DFT results

Calculations on Ca2CdTeO6 (Fm-3m, No. 225) with MACE-MPA-0 (machine-learned potential) (remark: without LO-TO splitting) yield an ω_max(Γ) of 774 cm-1.
Calculations on Fe2CoNiPd4P4 (I-42m) (+4.5% shear strain between [100] and [001]) with MACE-MPA-0 (machine-learned potential) (remark: without LO-TO splitting) yield an ω_max(Γ) of 393 cm-1.
With PBEsol, we obtain for SrCuAsF (P4/nmm, No. 129) (+2.25% shear, axes [100] and [001]) (remark: without LO-TO splitting) an ω_max(Γ) of 289 cm-1.
With r2SCAN, we obtain for LaRhAs (I41md) (-2.25% biaxial strain in the (001) plane, other dimensions held) (remark: without LO-TO splitting) an ω_max(Γ) of 262 cm-1.
Calculations on PbZn3SSe3 (Cm, No. 8) (keeping the HgZn3SSe3 lattice) with r2SCAN (remark: without LO-TO splitting) yield an ω_max(Γ) of 335 cm-1.
With r2SCAN, we obtain for Na2TeBr3Cl3 (Cm) (remark: without LO-TO splitting) an ω_max(Γ) of 266 cm-1.
Calculations on YCoF6 (R-3, No. 148) with PBEsol (remark: without LO-TO splitting) yield an ω_max(Γ) of 612 cm-1.
With PBEsol, we obtain for SrAg5Zn (I-4m2, No. 119) (remark: without LO-TO splitting) an ω_max(Γ) of 185 cm-1.
Experiment gives KCuC2 (P42/mmc) a highest zone-centre phonon of 1959 cm⁻¹ (powder, Raman). Calculations on KCuC2 (P4_2/mmc, No. 131) with PBEsol (remark: without LO-TO splitting) yield an ω_max(Γ) of 1972 cm-1.
With PBEsol, we obtain for TiRh4 (I4/m, No. 87) (remark: without LO-TO splitting) an ω_max(Γ) of 234 cm-1.
Calculations on NbCo4Ga (F-43m, No. 216) with PET-OMat-S (machine-learned potential) (remark: without LO-TO splitting) yield an ω_max(Γ) of 386 cm-1.
With SevenNet-0 (machine-learned potential), we obtain for K2Ag2ThS4 (C2/m) (remark: without LO-TO splitting) an ω_max(Γ) of 270 cm-1.
With PBEsol, we obtain for NaBiHf2O6 (R3, No. 146) (+2% strain applied along the [11-20] axis) (remark: without LO-TO splitting) an ω_max(Γ) of 777 cm-1.
Calculations on CaVZnF6 (P312, No. 149) (under biaxial strain of +3.6% in the (0001) plane, other dimensions fixed) with HSE06 (remark: without LO-TO splitting) yield an ω_max(Γ) of 399 cm-1.
With BEEF-vdW, we obtain for PbZn3Se3Te (P3m1, No. 156) (remark: without LO-TO splitting) an ω_max(Γ) of 193 cm-1.
Calculations on TiMo3Se2Te6 (P3m1, No. 156) (+2% strain applied along the [1-100] axis) with rVV10 (remark: without LO-TO splitting) yield an ω_max(Γ) of 293 cm-1.